Calculated properties

Hf6Co5Ir in Immm, No. 71 | r²SCAN+SOC | anisotropy constant K: 0.82 MJ/m³ | E_MCA: 0.20 meV per magnetic atom | anisotropy field: 6.0 T | magnetic hardness parameter: 2.94
cubic perovskite BZO, Zr interstitial (Zr_i), at the chemical potential limit most favorable to the defect | r²SCAN with HSE06 band edges | formation energy for E_F in the middle of the band gap: 0.25 eV
a-Fe–Zr–B (63 at.% Fe, 12 at.% Zr and 25 at.% B) | DFT-r2SCAN (remark: a learned potential made the glass; the density missed its lab check) | mean coordination by solid-angle shells: 11.900 | mean bond length by solid-angle shells: 2.53 Å
KNaNdTaO5 in P4/nmm, No. 129, W replacing Ta (WTa), at the chemical potential limit most favorable to the defect | r²SCAN with HSE06 band edges | formation energy for E_F in the middle of the band gap: -0.92 eV
Mo2C(010)/GeSe(100) | r²SCAN+rVV10 with HSE06 band edges (remark: this method failed a lab check: a barrier's change between two metals on one substrate) | n-type Schottky barrier height: 0.10 eV | p-type Schottky barrier height: 1.23 eV
ZnIn2Te3S in P1, No. 1 | r²SCAN+rVV10 | single-axis rms displacement u_rms (Zn, 298 K): 0.130 Å | single-axis rms displacement u_rms (In, 298 K): 0.124 Å | single-axis rms displacement u_rms (Te, 298 K): 0.118 Å | single-axis rms displacement u_rms (S, 298 K): 0.120 Å
Fe4ZnC in C2/c, No. 15 | r²SCAN+SOC | m_orb(Zn) for M ∥ [−0.04 0 1]: -0.002 μB | m_orb(C) for M ∥ [−0.04 0 1]: -0.003 μB | Zn orbital moment for magnetization along the b axis: -0.002 μB | C orbital moment for magnetization along the b axis: -0.002 μB
SrZnPu2N4 in Cmcm, No. 63 | DFT-r2SCAN | Zn 3d electron count per atom (filled states): 9.9 | centre of gravity of the occupied Zn 3d states with respect to the top of the valence band: -7.29 eV | Pu 6d electron count per atom (filled states): 1.7 | centre of gravity of the occupied Pu 6d states with respect to the top of the valence band: -3.30 eV | Pu 5f electron count per atom (filled states): 5.0 | centre of gravity of the occupied Pu 5f states with respect to the top of the valence band: -1.36 eV
Sc2Co2Cu in P4/mbm | r²SCAN+SOC | anisotropy constant K: -0.73 MJ/m³ | E_MCA: -0.18 meV per magnetic atom
melt-quenched amorphous In–Te (13 at.% In and 87 at.% Te) | r²SCAN+rVV10 | per-atom formation energy: -0.031 eV/atom
Nb3Rh2Au in P4/mmm, No. 123 | DFT-r2SCAN | gold electric field gradient (V_zz): -19.6 ×10²¹ V/m² | asymmetry parameter of the electric field gradient at Au: 0.00 | unsigned quadrupole coupling constant (QCC) of Au: 259 MHz | highest pure quadrupole resonance frequency of gold: 129 MHz
copper indium ditelluride in I-42d, No. 122, structure from r2SCAN with the rVV10 vdW correction | G0W0 from r²SCAN | computed minimum direct energy gap: 0.97 eV; vs expt.: band gap = 1.0 eV